Simulation summary

Hf1 La1 Na1 O6 Ti1 (space group F-43m) was studied in DFT (r2SCAN), where its mean atomic volume equals 12.5 Å3/atom.
Hf3 Mo1 N4 (space group Cmmm) was studied in PET-MAD-S 1.6 (machine-learned potential), where its mean atomic volume equals 11.2 Å3/atom.
Within DFT (PBE), In2 N4 Sc1 Y1 (space group Fmmm) (+3% [010] uniaxial strain) is found to have a mean atomic volume of 13.3 Å3/atom.
Within PBE+D3(BJ), Zn3In2S6 (space group P3m1) is found to have a mean atomic volume of 21.3 Å3/atom. Measurements on it find a volume of 22.29 Å³/atom (diffraction).
Nb2 Pd3 S8 (space group Pbam) was studied in DFT (PBE), where its mean atomic volume equals 21.5 Å3/atom.
S2 Se2 Sn1 Zr1 (space group Cm) (ε_biax = +1.2% in the (100) plane) was studied in PBE+D3(BJ), where its mean atomic volume equals 24.0 Å3/atom.
Within PBE+U, Cs2Na4Ni2O5 (space group P42/mnm) is found to have a mean atomic volume of 17.4 Å3/atom.
Within DFT (PBE), Pu2C3-type La2C3 (ε_biax = -0.8% in the (001) plane) is found to have a mean atomic volume of 17.0 Å3/atom. Measurements on unstrained La2C3 (I-43d) find a volume of 17.14 Å³/atom (diffraction).
ZnSi2O5 (space group Cmcm) was studied in DFT (PBEsol), where its mean atomic volume equals 9.6 Å3/atom.
Within DFT (PBEsol), O6 Pb2 Ti1 Zr1 (space group I4mm) (ε_biax = +2% in the (001) plane) is found to have a mean atomic volume of 13.5 Å3/atom.
Within DFT (r2SCAN), S4 Sn1 Ti1 (space group I-4) (+3% [001] uniaxial strain) is found to have a mean atomic volume of 26.9 Å3/atom.
Within DFT (LDA), ordered NiGe0.5Si0.5 (space group Pmn2_1) (+3% [100] uniaxial strain) is found to have a mean atomic volume of 12.1 Å3/atom.
Hg1 Mn4 O12 V3 (space group R-3) was studied in PBE+U, where its mean atomic volume equals 10.9 Å3/atom.
Within PET-OMAD-S (machine-learned potential), ordered PbS0.5Se0.5 (space group R-3m) (ε_biax = +1% in the (11-20) plane) is found to have a mean atomic volume of 27.4 Å3/atom.
Ga4 S2 Se1 Te1 (space group Fmm2) was studied in DFT (r2SCAN), where its mean atomic volume equals 24.6 Å3/atom.
wurtzite MgTe (space group P63mc) (+2% biaxial strain in the (11-20) plane) was studied in PET-MAD-S 1.6 (machine-learned potential), where its mean atomic volume equals 34.5 Å3/atom. In the lab, unstrained MgTe (P63mc) shows a volume of 33.00 Å³/atom (diffraction).
Within Stillinger-Weber (force field), CdZnS2 (space group Pm) (+1.5% biaxial strain in the (001) plane) is found to have a mean atomic volume of 22.7 Å3/atom.
As1 Bi4 I1 O4 (space group C2/m) was studied in DFT (PBEsol), where its mean atomic volume equals 19.5 Å3/atom.
Within DFT (PBE), O4 Si1 Ti1 (space group P2) (ε_biax = +2.4% in the (001) plane) is found to have a mean atomic volume of 17.2 Å3/atom.
O2 Zr1 (space group P4_2/nmc) (-0.75% [110] uniaxial strain) was studied in DFT (PBE), where its mean atomic volume equals 11.4 Å3/atom. Experimentally, unstrained O2 Zr1 (P42/nmc) has a volume of 11.16 Å³/atom (diffraction).
Al1 B2 N3 (space group C2/m) was studied in rev-vdW-DF2, where its mean atomic volume equals 10.4 Å3/atom.
Au3 Pd3 Sn2 (space group Pmm2) (ε_biax = -1.6% in the (001) plane) was studied in PET-OMat-S (machine-learned potential), where its mean atomic volume equals 17.8 Å3/atom.
CdZn5S6 (space group P3m1) (at 1 GPa) was studied in PBE+D3(BJ), where its mean atomic volume equals 19.9 Å3/atom.
Within SevenNet-0 (machine-learned potential), O2 Sc2 Se1 (space group I-4m2) is found to have a mean atomic volume of 16.6 Å3/atom.